DFT results

WMo5Al2 [P-4m2] by PBEsol (remark: without LO-TO splitting) -> highest-frequency Γ mode without LO–TO splitting 355 cm^-1
Ag2CaSe4Sn [I-4, no. 82] by PET-MAD-S 1.6 (machine-learned potential) (remark: without LO-TO splitting) -> highest-frequency Γ mode without LO–TO splitting 225 cm^-1
AlBTaTi2 [P4/mmm, no. 123] by HSE06 (remark: without LO-TO splitting) -> highest-frequency Γ mode without LO–TO splitting 756 cm^-1
LiNaRaSe4Sn [I-4, no. 82], +2.4% uniaxial strain along [001] by PBEsol (remark: without LO-TO splitting) -> highest-frequency Γ mode without LO–TO splitting 340 cm^-1
Pb3Se2Sn3Te4 [C2/m, no. 12], +3% biaxial strain in the (010) plane, other dimensions held by PBEsol (remark: doubtful: differences from other cells or methods may come from unequal k-meshes, smearings or other settings; without LO-TO splitting) -> highest-frequency Γ mode without LO–TO splitting 120 cm^-1
silicon carbide [I2_12_12_1, no. 24], at 20 GPa by r2SCAN (remark: without LO-TO splitting) -> highest-frequency Γ mode without LO–TO splitting 951 cm^-1 [expt.: SiC (3C (zinc blende), F-43m) at ambient pressure: highest zone-centre phonon 797.5 cm⁻¹ (292 K, FTIR reflectance)]
FeB-type HfSi [Pnma], +0.5% biaxial strain in the (100) plane by MACE-MPA-0 (machine-learned potential) (remark: without LO-TO splitting) -> highest-frequency Γ mode without LO–TO splitting 348 cm^-1
chalcopyrite magnesium silicon phosphide by PBEsol (remark: without LO-TO splitting) -> highest-frequency Γ mode without LO–TO splitting 480 cm^-1
NbRuVW [F-43m, no. 216] by PBEsol (remark: without LO-TO splitting) -> highest-frequency Γ mode without LO–TO splitting 245 cm^-1
GaAl2Sb3 [I-4m2], at 0.5 GPa by PET-OMat-S (machine-learned potential) (remark: without LO-TO splitting) -> highest-frequency Γ mode without LO–TO splitting 333 cm^-1
AlInSi2 [P4/mmm, no. 123] by HSE06 (remark: doubtful: it relaxed to a cell whose proportions differ from the given one's by over 8%; without LO-TO splitting) -> highest-frequency Γ mode without LO–TO splitting 273 cm^-1
Pd3Cu5 [Cmmm], +2.4% uniaxial strain along [001], other dimensions held by MEAM (force field) (remark: without LO-TO splitting) -> highest-frequency Γ mode without LO–TO splitting 193 cm^-1
Ti3Co2Ir3 [P-62m], -3.6% uniaxial strain along [0001], other dimensions held by r2SCAN (remark: without LO-TO splitting) -> highest-frequency Γ mode without LO–TO splitting 297 cm^-1
Ag2Cd2P4Sr3 [P-3m1, no. 164] by HSE06 (remark: without LO-TO splitting) -> highest-frequency Γ mode without LO–TO splitting 261 cm^-1
scandium aluminate [P2_1/m, no. 11], +3% biaxial strain in the (100) plane by PBEsol (remark: without LO-TO splitting) -> highest-frequency Γ mode without LO–TO splitting 770 cm^-1
Hf5Ta2 [I4/mmm, no. 139] by r2SCAN (remark: without LO-TO splitting) -> highest-frequency Γ mode without LO–TO splitting 159 cm^-1
AgCu2Sn2 [P-6m2, no. 187] by PET-MAD-S 1.6 (machine-learned potential) (remark: without LO-TO splitting) -> highest-frequency Γ mode without LO–TO splitting 211 cm^-1
Al3GaNb2 [R-3m, no. 166], on the lattice of Hf2GaAl3 by r2SCAN (remark: without LO-TO splitting) -> highest-frequency Γ mode without LO–TO splitting 485 cm^-1
F4FrK3 [Cmmm, no. 65] by r2SCAN (remark: without LO-TO splitting) -> highest-frequency Γ mode without LO–TO splitting 279 cm^-1
CuGa2Pd [Fm-3m, no. 225] by PBEsol (remark: without LO-TO splitting) -> highest-frequency Γ mode without LO–TO splitting 163 cm^-1
InS6Sb2Sc [R3m, no. 160], -1.5% biaxial strain in the (0001) plane by rVV10 (remark: without LO-TO splitting) -> highest-frequency Γ mode without LO–TO splitting 323 cm^-1
LuNaPo2 [R-3m, no. 166] by r2SCAN (remark: without LO-TO splitting) -> highest-frequency Γ mode without LO–TO splitting 148 cm^-1
AlBa2Cu [R3m, no. 160] by PET-OMat-S (machine-learned potential) (remark: without LO-TO splitting) -> highest-frequency Γ mode without LO–TO splitting 207 cm^-1
potassium hexafluoroosmate(V) [R-3, no. 148] by vdW-DF-cx (remark: without LO-TO splitting) -> highest-frequency Γ mode without LO–TO splitting 657 cm^-1